First-principles data

Calculations on AsSe2 in C2/m with HSE06+D3 yield a calculated Eg^dir of 1.751 eV. Calculations on Pb5S2Se2Te in C2/m, #12 with SCAN yield a calculated Eg^dir of 0.570 eV. With GW (G0W0 from r2SCAN), we obtain for BeCP2 in I-42d a calculated Eg^dir of 1.915 eV. With HSE06, we obtain for CsScH2P2O8 in P21/c (+4.5% uniaxial strain along [100], other dimensions held) a calculated Eg^dir of 6.801 eV. With PBEsol, we obtain for CdSiAsP in I2_12_12_1, #24 a calculated Eg^dir of 1.114 eV. With rVV10, we obtain for Bi2Y2Te3S3 in Pm a calculated Eg^dir of 0.577 eV. With GW (G0W0 from HSE06), we obtain for POF in P2_1, #4 a calculated Eg^dir of 7.398 eV. With SCAN0, we obtain for CsHgScF6 (cesium mercury scandium fluoride) in P312, #149 (fixed CsHgGaF6 cell) a calculated Eg^dir of 6.527 eV. In the lab, unstrained AgAlSe2 (I-42d) shows a band gap of 2.55 eV. With AM05, we obtain for silver aluminum selenide in P-4m2, #115 (biaxially strained by +3% in the (001) plane) a calculated Eg^dir of 0.602 eV. Experiment gives TiO2 (anatase, I41/amd) at ambient pressure a smallest direct gap of 3.98 eV (experiment quoted from earlier work). Calculations on titanium dioxide in P6_3/mmc, #194 (external pressure of 2 GPa) with r2SCANh yield a calculated Eg^dir of 4.739 eV. In the lab, unstrained SnS (alpha-SnS, orthorhombic Pnma) shows a smallest direct gap of 1.3 eV (single crystal, 300 K, spectroscopic ellipsometry). Calculations on tin monosulfide in P2_1/m, #11 (+3% (010) biaxial strain, out-of-plane dimension fixed) with HSE06 yield a calculated Eg^dir of 1.572 eV, an energy difference ΔE with respect to the unstrained lattice of 5.365 meV per atom and a mean in-plane normal stress in the tension-positive convention of 1.022 GPa. Calculations on Na2BaNb2O7 in I4/mmm with GW (G0W0 from HSE06) yield a calculated Eg^dir of 3.754 eV. Calculations on Ba3SSe2 in Immm, #71 (+4.5% [001]/[100] shear strain) with r²SCAN yield a calculated Eg^dir of 2.543 eV. With LDA, we obtain for YAgO2 (yttrium silver oxide) in P6_3/mmc, #194 a calculated Eg^dir of 2.849 eV. Calculations on C18H8N4O2 in C2/m, #12 (external pressure of 2 GPa) with DD-r2SCANH yield a calculated Eg^dir of 3.572 eV. With r²SCAN, we obtain for Mg2PbHg4Se7 (magnesium lead mercury selenide) in R3m, #160 (external pressure of 1 GPa) a calculated Eg^dir of 0.236 eV. Calculations on InGa3Al2N6 (indium gallium aluminum nitride) in C222, #21 (biaxially strained by -1% in the (001) plane) with HSE06 yield a calculated Eg^dir of 3.077 eV. With rVV10, we obtain for SrPtI6 (strontium platinum iodide) in R-3m, #166 (remark: doubtful: the gap is so narrow that the bands may be crossed or inverted) a calculated Eg^dir of 0.094 eV. With revM06, we obtain for CdN3 (cadmium nitride) in P2_1/c, #14 a calculated Eg^dir of 3.454 eV. Measurements on Lu2Si2O7 (C2/m) find an optical gap of 7.15 eV (10 K, exciton peak in synchrotron VUV luminescence excitation). With r²SCAN, we obtain for lutetium pyrosilicate in Fd-3m, #227 a calculated Eg^dir of 5.863 eV. With PBEsol+D3, we obtain for Ca5Bi2O2 in P4/mmm (+3.6% biaxial strain in the (001) plane) a calculated Eg^dir of 0.849 eV. With optB88-vdW, we obtain for C6F4Br2 in P21/c (on the lattice of C6F4I2) a calculated Eg^dir of 3.255 eV. Calculations on Y3MoO6 (yttrium molybdenum oxide) in R-3, #148 (+3% (10-10) biaxial strain, out-of-plane dimension fixed) with r²SCAN (remark: doubtful: the gap is so narrow that the bands may be crossed or inverted) yield a calculated Eg^dir of 0.104 eV. With HSE06, we obtain for ScAgHfS4 (scandium silver hafnium sulfide) in Imma, #74 (fixed ScAgHfSe4 cell) a calculated Eg^dir of 1.969 eV.